Calculated properties

Co2VSe3 (P2_1/m)
functional: r2SCAN+rVV10
exfoliation energy per unit area: 21.15 meV Å⁻²

NiSi8As8S7 (P1)
functional: r2SCAN+rVV10
cell volume per atom: 22.0 A^3/atom

SrSc2O(11-20) surface (R-3m)
functional: r2SCAN
electron work function: 2.66 eV

LaYbSe3(130) surface (Cmcm)
functional: r2SCAN+rVV10
E_surf: 0.58 J m-2

trimanganese tellurate (R-3)
functional: r2SCANh
cell volume per atom: 12.0 A^3/atom
measured: volume = 12.11 Å³/atom (293 K, diffraction)

BaZnPF (P4/nmm)
functional: HSE06+D3
cell volume per atom: 19.5 A^3/atom
measured: volume = 20.42 Å³/atom (293 K, diffraction)

Cd2GeAs4 (Pnma)
functional: r2SCAN
E_form: -0.15 eV atom⁻¹

Mo3S7Cl4 (P2_1/c)
functional: DD-r2SCANH with spin-orbit coupling
theoretical bandgap energy: 3.28 eV

TiReB(111) surface (Cmcm)
functional: r2SCAN
E_surf: 3.22 J m-2

LaAg3Au (P21/m), (10-2) surface
functional: r2SCAN
electron work function: 3.61 eV

AgAu31S16 (R-3m)
functional: B3LYP
magnetic moment per atom: 0.00 μB/atom

Ta4Nb4Ru(010) surface (C2/m)
functional: r2SCAN
electron work function: 4.57 eV

Na2Zn(PO4)(OH) (P2_1/c), (10-1)-oriented surface
functional: r2SCAN
E_surf: 0.58 J m-2

Cr7Tc(01-12) surface (R-3m)
functional: r2SCAN
r²SCAN adsorption energy of F: -1.782 eV

diantimony tritelluride (P-3m1)
functional: r2SCAN+rVV10
D_calc: 6.23 g/cm^3
decomposition energy (negative if stable): -31 meV per atom
E_coh: 2.75 eV atom⁻¹
measured: Sb2Te3 (R-3m): density = 6.44 g/cm³ (298 K), cohesive energy = 2.53 eV per atom (heats of formation)

alpha-trilithium nitride
functional: r2SCAN
cell volume per atom: 10.9 A^3/atom
measured: volume = 11.36 Å³/atom (diffraction)

SmSnF7 (P21/c)
functional: r2SCAN
D_calc: 4.88 g/cm^3
decomposition energy (negative if stable): -61 meV per atom

SrLaPt (Pmmn)
functional: r2SCAN
E_form: -0.85 eV atom⁻¹

NaCeFe4As4 (Cmmm)
functional: r2SCAN
bulk modulus B0: 62 GPa

AgIn2AsTe2 (I-4m2)
functional: r2SCAN+rVV10
magnetic moment per atom: 0.00 μB/atom

CdIn2GeAs4 (I-4)
functional: r2SCAN+rVV10
E_form: -0.23 eV atom⁻¹

sinoite (disilicon dinitride oxide), (110)-oriented surface, atoms: as cut
functional: HSE06, as a correction to r2SCAN
HSE06 ionisation potential (IP): 6.92 eV
electron affinity (EA) from the HSE06 hybrid functional: 0.34 eV

Zr6TlAl (P4/mmm)
functional: r2SCAN
magnetic moment per atom: 0.00 μB/atom

Cs2BaP2O6(10-14) surface (R-3m)
functional: r2SCAN
E_surf: 0.60 J m-2

La6Rh3Pd (P2_1/m), face: (0 0 1)
functional: r2SCAN+rVV10, with faces that a learned potential relaxed and DFT didn't
nanoparticle formation energy ΔEf at a size of 5 nm, using slab models relaxed only with a machine-learned interatomic potential: -0.428 eV atom⁻¹

Sc4Sb3Se(01-15) surface (R-3m)
functional: r2SCAN
E_surf: 0.68 J m-2

TiSn4O10 (P-1)
functional: HSE06
theoretical smallest direct gap: 3.78 eV
theoretical E_gap with SO coupling: 3.79 eV
D_calc: 6.47 g/cm^3
decomposition energy (negative if stable): 25 meV per atom

Sr2GaSnN (P21/m), (11-2) surface
functional: r2SCAN
E_surf: 0.64 J m-2

strontium diselenite (P-1)
functional: r2SCAN
E_form: -1.58 eV atom⁻¹

Cs24Pr7TiO24 (Cm)
functional: r2SCAN0
E_form: -1.97 eV atom⁻¹

ordered PtSe0.5S0.5(110) surface (P-4m2)
functional: RPBE
remark: on (110), C next to Pt, O to S
final-state energy EFS for CO2 dissociation (adjacent fragments, RPBE): 1.79 eV

orthorhombic silver tantalate
functional: HSE06
magnetic moment per atom: 0.00 μB/atom